## tetragonal CuHg2AlSe4 (space group I-4)
DFT-LDA results
remark: doubtful: it includes the strain energy of another functional's geometry
energy of formation: -0.41 eV per atom

## monoclinic RbNa2SbSeS3 (space group Cm)
DFT (PBEsol) results
energy of formation: -0.81 eV per atom

## Ca2Ir2AlSi (space group P4mm)
PET-MAD-S 1.6 (machine-learned potential) results
energy of formation: -0.80 eV per atom

## trigonal HfPtSSe3 (space group P3m1)
DFT-LDA results
energy of formation: -0.95 eV per atom

## hexagonal Ti2AgNiAl2 (space group P-6m2)
DFT-LDA results
remark: doubtful: it includes the strain energy of another functional's geometry
energy of formation: -0.33 eV per atom

## tetragonal Rb2TaSCl5 (space group I4mm)
PET-OMAD-S (machine-learned potential) results
energy of formation: -1.63 eV per atom

## monoclinic ScSbSeTe2 (space group C2/m)
r2SCAN+rVV10 results
energy of formation: -0.94 eV per atom

## scheelite calcium tungstate
r2SCAN+D3(BJ) results
energy of formation: -2.90 eV per atom
lab value: formation enthalpy = -1645 kJ/mol (298 K, Barin's thermochemical tables)

## monoclinic MgVPO2F8 (space group Cm)
HSE06+D3(BJ) results
energy of formation: -2.76 eV per atom

## orthorhombic Cs2SnP2 (space group Ibam)
r2SCAN+SOC results
energy of formation: -0.52 eV per atom

## rhombohedral Ag2Zn3Al3 (space group R32)
r2SCAN+SOC results
energy of formation: 0.01 eV per atom

## monoclinic LaBiO4 (space group C2/c)
TM results
energy of formation: -2.12 eV per atom